DFT results

According to PBE, SnCd2Se3 [I4/mmm] has a density of 6.462 g/cm³, a mean distance to the nearest neighbour of 2.854 Å, a lattice constant a of 4.141 Å, a lattice constant c of 17.40 Å and a mean distance from the Se site to its 6 nearest neighbours of 2.919 Å.
According to MACE-MPA-0 (machine-learned potential), Mg6O5S [P2/m] has a bulk modulus of 121 GPa.
At the r2SCAN+D3(BJ) level, NiAs-type SnCu (at 9 GPa) shows a volume of 17 Å³ per atom. When SnCu (P63/mmc) at ambient pressure is measured, the volume is 19.33 Å³/atom (diffraction).
According to HSE06, a nanosheet of GeSe (in-plane εxx = εyy = +1.5%) has a calculated band gap of 1.4 eV.